DFT results

TPSS predicts that In7Sb (P-6m2) has a volume of 26.6 Å³/atom.
MACE-MPA-0 (machine-learned potential) predicts that BaSrTi2O6 (Imm2) (-0.75% biaxial strain in the (001) plane) has a volume of 12.8 Å³/atom.
DFT-PBE predicts that rock-salt SrTe (Fm-3m) has a volume of 37.7 Å³/atom.
DFT-PBEsol gives Ti4WC5 (R-3m) (uniaxial [0001] strain of +2%) a volume of 10.1 Å³/atom.
SevenNet-l3i5 (machine-learned potential) gives Ag2CdTl (Pmm2) a volume of 21.7 Å³/atom.
PBE+U predicts that MnCu2Nb2O8 (C2/c) has a volume of 12.1 Å³/atom.
DFT-r2SCAN gives BaSrHf2O6 (Pmm2) (+2% biaxial strain in the (100) plane) a volume of 14.7 Å³/atom.
PBE+D3(BJ) predicts that HfSSe (P3m1) (P = 2 GPa) has a volume of 21.8 Å³/atom.
DFT-r2SCAN predicts that Ni (Fm-3m) has a volume of 10.5 Å³/atom. Experiment gives it a volume of 10.94 Å³/atom (293 K, diffraction).
SevenNet-0 (machine-learned potential) gives SnTiO2Se (Pmm2) a volume of 18.0 Å³/atom.
MEAM (force field) predicts that osbornite (titanium nitride) (under biaxial strain of +3% in the (001) plane) has a volume of 10.0 Å³/atom. Measurements on unstrained TiN (Fm-3m) find a volume of 9.49 Å³/atom (diffraction).
Stillinger-Weber (force field) gives cubic zinc sulfide (under biaxial strain of -1% in the (111) plane) a volume of 19.6 Å³/atom. Experimentally, unstrained ZnS (F-43m) has a volume of 19.09 Å³/atom (diffraction).
AM05 gives CsCl-type MgRh a volume of 14.7 Å³/atom. When MgRh (Pm-3m) is measured, the volume is 14.88 Å³/atom (diffraction).
rigid-ion Morse (force field) predicts that ZnO (zinc oxide) (Cmc21) has a volume of 11.6 Å³/atom. Experimentally, ZnO (P63mc) has a volume of 11.90 Å³/atom (293 K, diffraction).
DFT-PBE gives Pb2SbI (P4/mmm) a volume of 36.2 Å³/atom.
MACE-MPA-0 (machine-learned potential) gives AlN (aluminum nitride) (Pa-3) a volume of 10.1 Å³/atom. Experimentally, AlN (P63mc) has a volume of 10.43 Å³/atom (diffraction).
GFN1-xTB (tight binding) gives fcc copper (P = 16 GPa) a volume of 12.0 Å³/atom. As measured, Cu (Fm-3m) at ambient pressure has a volume of 11.60 Å³/atom (diffraction).
MACE-MPA-0 (machine-learned potential) gives HfSi2C3 (P3m1) a volume of 12.4 Å³/atom.
PET-OMAD-S (machine-learned potential) predicts that PbNb2O6 (lead metaniobate) (R3) (under biaxial strain of +0.5% in the (0001) plane) has a volume of 13.7 Å³/atom. When unstrained PbNb2O6 (R3m) is measured, the volume is 13.62 Å³/atom (diffraction).
DFT-r2SCAN gives B2 cesium iodide (P = 3 GPa) a volume of 41.8 Å³/atom. In experiments on CsI (Pm-3m) at ambient pressure, the volume is 47.62 Å³/atom (diffraction).
DFT-r2SCAN gives Pb2MgH6 (I4/mmm) a volume of 12.2 Å³/atom.
DFT (LDA) gives galena (lead sulfide) (Fm-3m) a volume of 25.1 Å³/atom. In the lab, PbS (Fm-3m) shows a volume of 26.15 Å³/atom (diffraction).
SevenNet-0 (machine-learned potential) gives Ag2InN2I (I-4m2) (+1% biaxial strain in the (001) plane) a volume of 18.3 Å³/atom.
PET-OMat-S (machine-learned potential) predicts that Cs4Au6S5 (P31m) (uniaxial [0001] strain of +1%) has a volume of 36.3 Å³/atom. When unstrained Cs4Au6S5 (P31m) is measured, the volume is 32.04 Å³/atom (diffraction).
DFT (LDA) predicts that V2CN (P4/mmm) (-1.6% biaxial strain in the (110) plane) has a volume of 8.3 Å³/atom.
PET-OMat-S (machine-learned potential) predicts that BaEuNi4P4 (C2/m) (under biaxial strain of -1.2% in the (100) plane) has a volume of 17.2 Å³/atom.
PET-OMat-S (machine-learned potential) gives Ag5NiSn2 (Pm) (under biaxial strain of +3.6% in the (100) plane) a volume of 19.1 Å³/atom.
PET-MAD-S 1.6 (machine-learned potential) gives W2MoHfSi5 (Cm) a volume of 14.6 Å³/atom.
PET-OMAD-S (machine-learned potential) predicts that GeSi2N4 (Pm) (uniaxial [010] strain of -2%) has a volume of 11.0 Å³/atom.
DFT-r2SCAN predicts that MgBi (P-6m2) (under biaxial strain of +2% in the (0001) plane) (remark: doubtful: it relaxed to a cell whose proportions differ from the given one's by over 8%) has a volume of 27.8 Å³/atom.
PET-OMat-S (machine-learned potential) predicts that CuV2S4 (Fd-3m) (at 1.5 GPa) has a volume of 16.9 Å³/atom.
PBE+D3(BJ) gives 3R-copper indium oxide a volume of 13.9 Å³/atom. Experimentally, it has a volume of 13.60 Å³/atom (diffraction).